Simulation summary

evGW0@r²SCAN run on scandium phosphate (ScPO4) (Cmcm, No. 63) finished: calculated bandgap = 7.13 eV; vs expt.: ScPO4 (I41/amd): band gap = 7.2 eV
HISS+SOC run on C4H4GaI3N2 (P-1, No. 2), -2.4% biaxial strain in the (010) plane finished: calculated bandgap = 3.51 eV
HSE06 run on lithium orthovanadate (Li3VO4) (P2/c, No. 13) finished: calculated bandgap = 3.75 eV; vs expt.: Li3VO4 (Pmn21): optical gap = 3.87 eV (single crystal, UV-visible transmission edge)
r2SCAN run on Cs2BaGe2Te4 (C2/m, No. 12), on the lattice of Cs2BaSn2Te4 finished: calculated bandgap = 0.69 eV